Computed values

Zn₅SSe₂Te₂ (R3m); PET-OMAD-S (machine-learned potential); V/N 19 A^3/atom
Nb5In (P-62m); DFT-HSE06; V/N 19 A^3/atom
zinc blende ZnTe, (001) in-plane biaxial strain of -1%; DFT (LDA); V/N 26 A^3/atom [experimental value: unstrained ZnTe (F-43m): volume = 28.22 Å³/atom (diffraction)]
AlInO₃ (R-3); DFT-r2SCAN; V/N 11 A^3/atom
GaZnPdCa (R3m); PET-OMAD-S (machine-learned potential); V/N 20 A^3/atom
Al₂Ni₃Mo (P4/mmm); DFT-HSE06; V/N 12 A^3/atom
SrPd2SiP (I4mm); DFT-HSE06; V/N 18 A^3/atom
Mg₅S₃SeTe (Imm2); DFT-HSE06; V/N 25 A^3/atom
Ti3Rh2Ag (P4/mmm); MACE-MPA-0 (machine-learned potential); V/N 16 A^3/atom
AlAu₂Mg (P4/mmm); DFT-PBEsol; V/N 16 A^3/atom
HgAs₂ (Fmmm); DFT-r2SCAN (remark: doubtful: two programs disagree under PBEsol); V/N 26 A^3/atom
AuRbKBr₃Cl (Pm); DFT-PBEsol; V/N 34 A^3/atom